Simulation summary

BiGeSbTe4 [R3m, no. 160], free-standing 2D crystal, 1-layer slab; DFT-HSE06; calculated VBM–CBM gap 0.60 eV [experiment: bulk BiGeSbTe4 (trigonal, R-3m): band gap = 0.2 eV]
Al3GaO6 [R3, no. 146], Sn replacing Al (SnAl) (site 2 of 3), x_Sn = 16.7%; DFT-PBEsol; a-axis lattice constant 4.955 Å; c 13.26 Å; mean distance between the dopant and its 6 nearest neighbours 2.209 Å; volume change per atom 6.278 %
Pb3Se2Te [Immm, no. 71], neutral Se-on-Pb antisite defect (SePb) (site 1 of 2), vs. pure elements, 30 atoms/cell; DFT-PBEsol (remark: doubtful); formation energy 1.75 eV
Ba2S3(110) surface [I4_1md, no. 109], 8.3 Å thick film; DFT-PBEsol; CBM depth below vacuum 2.36 eV
FeB-type HfSi; PBE+SOC; average DOS within approximately ±0.2 eV of the Fermi level 0.216 states/eV per atom
C4PdPtRb4(11-20) surface [P-3m1, no. 164], 8.0 Å thick film; revPBE; valence band maximum below the vacuum level 1.98 eV
AlGaO3 [Cm, no. 8], neutral missing O atom (VO) (next to 1 Al and 3 Ga), 30-atom host supercell; HSE06@PBE; calculated largest energy gap near the Fermi level 3.859 eV; calculated energy gap between occupied and unoccupied states 3.859 eV [experiment: AlGaO3 (alloy, R-3c): band gap = 6.45 eV (film, XPS energy-loss onset)]
Al3N8V3 [R3, no. 146], Sn replacing Al (Sn(Al)), sublattice concentration 1/6; vdW-DF2 (remark: doubtful: the moment doesn't fit the electron count, so bands are partly filled on this k-mesh); total spin magnetic moment of the cell 0.853 μB; maximum site-projected spin moment 0.210 μB
Pt2SSe3 [P2/m], sheet, 2 layers; rev-vdW-DF2; valence band maximum below the vacuum level 4.74 eV
BiSSbTe2 [Cm, no. 8]; DFT-PBEsol; ΔHf -0.21 eV/atom
MgI2, sheet; DFT-HSE06; CBM depth below vacuum 2.42 eV
AsIn3P2 [Cm, no. 8], neutral missing In atom (VIn) (next to 2 As and 2 P), vs. pure elements, 30 atoms/cell; PET-OMat-S (machine-learned potential); formation energy 3.54 eV
SC16 AsGa(110) surface, 4.9 Å thick film; WC (remark: doubtful: the cells may differ in a second way, such as a distortion that only some of them made, so their differences needn't come from the stated change); calculated VBM–CBM gap 0.75 eV [experiment: AsGa (phase not stated): band gap = 1.5 eV (single crystal, (110) face, n-type, tunneling gap at clean surface region, scanning tunneling spectroscopy)]
AgAsBa(11-20) surface [P6_3/mmc, no. 194], 6.8 Å thick film; DFT-r2SCAN; valence band maximum below the vacuum level 3.66 eV
antiperovskite Ca3OSn; DFT (LDA); bulk modulus B 66 GPa
SSnTe [P3m1, no. 156], free-standing 2D crystal, layer count 2; r2SCAN+D3(BJ); average DOS within approximately ±0.2 eV of the Fermi level 0.250 states/eV per atom
Sb2SeTe2 [R3m, no. 160], Ge replacing Sb (GeSb) (next to 3 Se and 3 Te), sublattice concentration 1/14; PBE+D3 (remark: doubtful: it includes the strain energy of another functional's geometry); ΔE_sub 0.24 eV
AlAs, Sb replacing As (SbAs), sublattice concentration 1/16; DFT (LDA) (remark: doubtful: it includes the strain energy of another functional's geometry); ΔE_sub 0.87 eV
rock-salt YBi [Fm-3m], neutral H interstitial, 32-atom cell, Y-rich; MACE-MPA-0 (machine-learned potential); formation energy 0.61 eV
HfO8Ti3 [C222, no. 21], vanadium replacing Ti (site 2 of 2), sublattice concentration 1/9; LDA+U; total spin magnetic moment of the cell 1.001 μB; maximum site-projected spin moment 0.963 μB
MgO10SnZn8 [P-4, no. 81]; SevenNet-l3i5 (machine-learned potential); ΔHf -1.48 eV/atom
KO3Cl, (010) film, about 8 Å thick, with S for the outermost O; HSE06@PBE; CBM depth below vacuum 2.26 eV
hcp Lu(10-10) surface, 9.1 Å thick film; DFT-PBE; work function 3.45 eV [experiment: Lu (P63/mmc): work function = 3.3 eV (experimental value quoted from Michaelson's 1977 compilation)]
WC-type NV; RPBE (remark: doubtful); average DOS within approximately ±0.2 eV of the Fermi level 0.153 states/eV per atom